DFT results

At the SevenNet-0+D3(BJ) (machine-learned potential) level, Ba2YNbO6 in Fm-3m shows a volume of 15.4 Å³/atom. As measured, it has a volume of 14.99 Å³/atom (diffraction).
According to DFT-PBEsol, AlSb has a volume of 29.3 Å³/atom. Experimentally, it has a volume of 28.86 Å³/atom (diffraction).
At the PET-OMat-S (machine-learned potential) level, ScInN2 in R-3m shows a volume of 12.3 Å³/atom.
At the DFT (LDA) level, Zr10SiAsSb6 in P-31m shows a volume of 20.1 Å³/atom.
According to SevenNet-l3i5 (machine-learned potential), YTaO4 in I-4m2, tetragonal has a volume of 15.1 Å³/atom. Experiment gives YTaO4 (P2/c) a volume of 12.25 Å³/atom (diffraction).
According to DFT-PBEsol, Cu3In2AlO6 in C2/m, monoclinic has a volume of 12.4 Å³/atom.
According to DFT-PBE, Sr2TiRuO6 in P4/mmm, tetragonal has a volume of 12.3 Å³/atom.
According to PET-MAD-S 1.6 (machine-learned potential), Zn2Cd2S2SeTe in Pm has a volume of 25.3 Å³/atom.
According to DFT (LDA), W has a volume of 15.4 Å³/atom. Experimentally, W (Im-3m) has a volume of 15.85 Å³/atom (298 K, diffraction).
At the DFT-PBEsol level, SrCa2AsBr3 in P4/mmm shows a volume of 30.5 Å³/atom.
At the DFT-PBEsol level, Na2FeCdAs2 in P-4m2, tetragonal shows a volume of 20.7 Å³/atom.
According to DFT (LDA), TaNb5W6 in Cm, monoclinic has a volume of 16.2 Å³/atom.